PET-OMat-S+D3(BJ) (machine-learned potential) gives In3GaSe3S (P3m1) (+1.5% biaxial strain in the (0001) plane) an energy relative to the unstrained cell of 3.473 meV/atom and a mean in-plane stress, positive in tension of 1.258 GPa.
PBE predicts that RhCo4Ni2 (R3m) (+3% biaxial strain in the (0001) plane, other dimensions held) has a mean distance to the nearest neighbour of 2.522 Å, a shortest distance from Rh to its first shell of neighbours of 2.625 Å and a longest distance from Rh to its first shell of neighbours of 2.657 Å.
PBEsol predicts that TiO2 (P6222) has a mean electronic relative permittivity of 3.663. Measurements on TiO2 (rutile, P42/mnm) find an electronic permittivity of 7.
LDA predicts that GeSi5C6 (P3m1) has an electron effective mass of 0.45 electron masses.
PBE predicts that NiMoP2 (P63/mmc) (-1.2% uniaxial strain along [0001]) has a volume of 13.5 Å³ per atom.
PBE predicts that Nb3Sn (Pm-3m) has a volume of 19.0 Å³ per atom. Experiment gives Nb3Sn (Pm-3n) a volume of 18.49 Å³/atom (diffraction).
PBE predicts that Ti (Fm-3m) has a density of states within about 0.4 eV of the Fermi level of 1.695 states/eV per atom.
PBE gives MoIr2Si6 (P-3m1) (at 5 GPa) a density of states within about 0.2 eV of the Fermi level of 0.339 states/eV per atom.
LDA gives InGaAl2P4 (R3m) (+1.5% uniaxial strain along [0001], other dimensions held) a computed smallest direct gap of 1.156 eV.
r2SCAN predicts that Ta2Nb3N5 (P-6m2) (-1.5% biaxial strain in the (0001) plane) has an energy relative to the unstrained cell of 12.52 meV/atom and a mean in-plane stress, positive in tension of -12.68 GPa.
EAM (force field) predicts that WAg (R-3m) has an energy relative to the Cmmm structure of -19.37 meV/atom.
BLYP predicts that Ta5Al2C3 (R-3m) (-1% biaxial strain in the (0001) plane) has a density of states within about 0.2 eV of the Fermi level of 0.179 states/eV per atom.
PET-OMAD-S (machine-learned potential) predicts that ZnHgAsBr (R3m) has a volume of 26.8 Å³ per atom.
r2SCAN gives Pt2Pd2GeSi3 (Pm) (at 15 GPa) a density of states within about 0.2 eV of the Fermi level of 0.218 states/eV per atom.
MACE-MPA-0 (machine-learned potential) gives Ge5C7 (P3m1) an elastic constant C11 of 193.7 GPa, an elastic constant C12 of 147.4 GPa, an elastic constant C13 of 33.66 GPa, an elastic constant C33 of 124.1 GPa and an elastic constant C44 of -5.88 GPa.
PBE gives HfZr3N4 (Cmmm) (-1.6% biaxial strain in the (010) plane) a longest distance from Zr to its first shell of neighbours of 2.342 Å and a strain normal to the (010) plane of 0.625 %.
r2SCAN predicts that Ni3Si (Pm-3m) (at 5 GPa) (remark: doubtful) has a density of states within about 0.2 eV of the Fermi level of 0.449 states/eV per atom.
EAM (force field) predicts that FeCoPtNi (Pmmm) (-1.5% uniaxial strain along [010]) has a volume of 11.7 Å³ per atom.
PBEsol gives HfMoVC2 (R3m) a density of states within about 0.2 eV of the Fermi level of 0.314 states/eV per atom, a Drude plasma energy (mean over directions) of 3.850 eV, a Drude plasma energy (in the basal plane) of 3.924 eV, a Drude plasma energy (along c) of 3.697 eV, a resistivity times mean free path, ρλ (mean over directions) of 16.87 10⁻¹⁶ Ω m² and a resistivity times mean free path, ρλ (in the basal plane) of 16.30 10⁻¹⁶ Ω m².
HSE06@PBE predicts that CSi9 (I-4) has a computed smallest direct gap of 1.732 eV.
PBEsol predicts that YLuSi2O7 (C2) (at 4.5 GPa) has a longest distance from O to its first shell of neighbours of 1.635 Å and a change in volume of -2.982 %.
PBE gives K4NaCl5 (C2/m) (+2% biaxial strain in the (001) plane) a hole mass (harmonic mean over directions) of 1.863 m_e, an energy relative to the unstrained cell of 1.441 meV/atom and a mean in-plane stress, positive in tension of 0.643 GPa.
LDA predicts that cubic SrSnO3 has a Poisson's ratio (Hill average) of 0.256, a longitudinal speed of sound in a polycrystal of 6.864 km/s, a transverse speed of sound in a polycrystal of 3.933 km/s and an elastic Debye temperature of 554.7 K.
PBEsol predicts that TaVWC2 (R3m) has a formation energy of -0.41 eV per atom.
SCAN predicts that marcasite-type RuSb2 (+1.2% biaxial strain in the (001) plane) has a volume of 21.5 Å³ per atom. In experiments on unstrained RuSb2 (Pnnm), the volume is 21.05 Å³/atom (diffraction).
LDA predicts that Zn3SeTe2 (C2/m) has a density of states within about 0.4 eV of the Fermi level of 0.316 states/eV per atom.
PBE+U predicts that La3NdCr4O12 (Pm) has a lattice constant a of 5.541 Å, a lattice constant b of 7.860 Å, a lattice constant c of 5.604 Å and a β of the conventional cell of 90.00 °.
RPBE gives a 2D slab of GeSb2SeTe3 (remark: doubtful: the gap is so narrow that the bands may be inverted) an electron effective mass of 0.10 electron masses.
TPSS predicts that CdSnTe2 (P4mm) (remark: doubtful: it includes the strain energy of another functional's geometry) has a formation energy of -0.08 eV per atom.
PBEsol gives rock-salt ScN (Fm-3m) (+1.6% biaxial strain in the (001) plane) a lowest optical phonon at the zone centre (negative if imaginary) of 250.1 cm⁻¹.
GW (G₀W₀@PBE) predicts that 3R-MoS2 (R3m) has a computed band gap of 1.26 eV.
RPBE gives Al2AsSb (R3m) a hole mass (harmonic mean over directions) of 0.189 m_e.